First-principles data

Crystal  Space group  Case  Method  Remark  Result  observed
NiRuGeSi  P4mm  -  MACE-MPA-0 (machine-learned potential)  without LO-TO splitting  highest optical phonon frequency at Γ 304 cm-1  -
MgSnCdO3  P4mm  under an applied pressure of 2 GPa  PBE+D3(BJ)  -  directionally averaged hole effective mass (harmonic mean) 0.650 mₑ  -
Cr2O3  R-3c  -3% biaxial strain in the (0001) plane  r²SCAN0  -  computed smallest direct gap 6.009 eV; largest single-site spin moment (m_max) 2.832 Bohr magnetons  Cr2O3 (corundum, R-3c): smallest direct gap = 3.2 eV (film, 300 K, UV-Vis-IR absorption); unstrained Cr2O3 (corundum, R-3c): ordered moment = 2.8 μB (for Cr, neutron diffraction)
SnZnO3  R32  -2% isotropic strain within the (0001) plane  PBEsol+D3  -  strain-induced change in total energy 9.534 meV per atom; avg. in-plane stress (+ = tension) -6.839 GPa  -